Task: estimate the DFT-PBEsol result for L10 TiGa (P4/mmm) (-1.2% biaxial strain in the (001) plane).
Answer: softest optical mode frequency at q = 0 (negative if unstable) 202.7 cm⁻¹

Task: estimate the r2SCAN+D3(BJ) result for NbWSe3Te (P3m1) (+2% uniaxial strain along [1-100], other dimensions held).
Answer: average nearest-neighbor distance ⟨d_NN⟩ 2.601 Å, minimum first-shell distance around W 2.549 Å and maximum first-shell bond length around tungsten 2.732 Å

Task: estimate the HSE06@PBE result for GeSi2N4 (P21/m, monoclinic).
Answer: computed direct band gap 5.481 eV

Task: estimate the DFT-PBE result for Ba2ZrTiO6 (P4mm, tetragonal) (ε_biax = -3.6% in the (001) plane).
Answer: computed direct band gap 2.402 eV

Q: What does DFT-r2SCAN give for rhombohedral double perovskite Ba2BiTaO6 ((0001) biaxial strain, ε_∥ = -3%, ε_⊥ = 0)?
A: The orientationally averaged effective hole mass (harmonic average) is 0.387 mₑ.

Experimentally, PbO2 (P42/mnm) has a density of 9.64 g/cm³ (plattnerite) and a = 4.956, c = 3.387 Å (β, rutile type).
Q: What does DFT-r2SCAN give for beta-PbO2 (P42/mnm)?
A: The density is 9.332 g/cc, the average nearest-neighbor distance ⟨d_NN⟩ is 2.170 Å, the lattice parameter along the a axis is 4.994 Å, the c lattice constant is 3.413 Å and the average distance from the Pb site to its 6 nearest neighbors is 2.179 Å.

Task: estimate the PET-MAD-S 1.6 (machine-learned potential) result for Nb4C3N (Pm-3m, cubic).
Answer: bulk modulus B_0 244 GPa

Q: What does HSEsol give for ZnCdSeTe (Pmm2) (+2% uniaxial strain along [010], other dimensions held)?
A: The computed band-gap energy is 1.35 eV.

Q: What does DFT-PBE give for Ni2CuSn (Amm2) (at 4.5 GPa)?
A: The maximum first-shell bond length around copper is 2.834 Å and the volume change is -2.826 %.

Q: What does DFT-r2SCAN give for ordered Ta1.5Nb1.5Ga (Pmm2, orthorhombic) (remark: doubtful: it includes the strain energy of another functional's geometry)?
A: The formation energy from the elements is -0.18 eV per atom.

Experimentally, unstrained SrTaNO2 (I4/mcm) has a band gap of 2.1 eV.
Q: What does HSE06+D3(BJ) give for perovskite SrTaNO2 (I4/mcm, tetragonal) (ε_biax = +3% in the (100) plane)?
A: The computed direct band gap is 2.004 eV.

Q: What does PET-MAD-S 1.6 (machine-learned potential) give for ordered RbCl0.5Br0.5 (P4mm, tetragonal)?
A: The average volume per atom is 32.9 A^3/atom.

Task: estimate the rev-vdW-DF2 result for ScYAl4N6 (Cm, monoclinic).
Answer: orientationally averaged effective hole mass (harmonic average) 1.478 mₑ

Task: estimate the DFT (LDA) result for InGaAl2P4 (P1, triclinic).
Answer: average volume per atom 21.1 A^3/atom

Task: estimate the DFT-PBE result for ordered Ta0.5Nb0.5C (P3m1, trigonal) (in the TaNbN2 lattice).
Answer: density of electronic states g(E) within roughly 0.2 eV on either side of the Fermi level 0.685 states/eV per atom

Task: estimate the MS2 result for Pt2Ni2GeSi3 (Pm) (+3.6% uniaxial strain along [001]).
Answer: density of electronic states g(E) within roughly 0.2 eV on either side of the Fermi level 0.294 states/eV per atom

Q: What does DFT (LDA) give for In6Te3Se2S (Cm, monoclinic)?
A: The computed band-gap energy is 0.00 eV.

Q: What does PBE+U give for V5BO9 (Cmc21)?
A: The largest local magnetic moment (spin contribution) is 1.940 μB.

Task: estimate the r2SCAN+rVV10+SOC result for PbBeS2 (P-6m2, hexagonal).
Answer: computed band-gap energy 1.24 eV

When Ge2Bi2Te5 (P-3m1) is measured, the formation enthalpy is -210 kJ/mol (powder, 298 K, EMF of concentration cells).
Q: What does PET-OMAD-S (machine-learned potential) give for Ge2Bi2Te5 (R3m, rhombohedral) (remark: doubtful: it includes the strain energy of another functional's geometry)?
A: The formation energy from the elements is -0.14 eV per atom.

Experimentally, unstrained ScAlO3 (Pnma) has a volume of 9.30 Å³/atom (293 K, diffraction).
Task: estimate the DFT-PBEsol result for ScAlO3 (C2/m) (+3% biaxial strain in the (001) plane).
Answer: average volume per atom 11.7 A^3/atom

Task: estimate the DFT-PBE result for Sn2CdS3 (P-3m1, trigonal).
Answer: isotropic shear modulus μ (Hill approximation) 23.31 GPa, isotropic Young's modulus in the Voigt–Reuss–Hill (VRH) scheme 61.95 GPa, c11 92.25 GPa, c12 46.72 GPa and c13 44.99 GPa

Task: estimate the LAK result for W2MoGe3Si3 (Cm, monoclinic) (uniaxial strain ε = +1.5% along [001]).
Answer: density of electronic states g(E) within roughly 0.2 eV on either side of the Fermi level 0.082 states/eV per atom

Q: What does PET-OMat-S (machine-learned potential) give for MnFe2Ir4Ni5 (Pmmm, orthorhombic)?
A: The bulk modulus B_0 is 183 GPa.

Task: estimate the AM05 result for hcp zirconium.
Answer: ρλ along the c-axis 9.420 10⁻¹⁶ Ω m²

Q: What does DFT-PBEsol give for VMn2Hf (Fm-3m, cubic)?
A: The softest optical mode frequency at q = 0 (negative if unstable) is 226.6 cm⁻¹.

Experimentally, Ni3Mn (Pm-3m) has a volume of 11.60 Å³/atom (diffraction).
Q: What does MS2 give for L12 Ni3Mn?
A: The average volume per atom is 11.0 A^3/atom.

Task: estimate the PET-MAD-S 1.6 (machine-learned potential) result for TaNbCN (P4/mmm, tetragonal) (ε_biax = +1.2% in the (100) plane).
Answer: average volume per atom 11.1 A^3/atom

Q: What does PET-OMAD-S (machine-learned potential) give for alpha-quartz silica (P3221, trigonal) (ε_biax = -1% in the (0001) plane)?
A: The E_strain is 0.666 meV atom⁻¹ and the mean in-plane stress (negative in compression) is -0.826 GPa.

Task: estimate the DFT-PBE result for ferrous chloride (FeCl2) (C2/m, monoclinic) (in the MnCl2 lattice) (remark: doubtful).
Answer: density of electronic states g(E) within roughly 0.4 eV on either side of the Fermi level 0.943 states/eV per atom

Q: What does DFT-PBEsol give for zircon-type scandium phosphate?
A: The static ε_r is 11.4.

Task: estimate the vdW-DF-C09 result for La2AuCuSe4 (Pma2, orthorhombic) (ε_biax = -3.6% in the (001) plane).
Answer: computed direct band gap 1.178 eV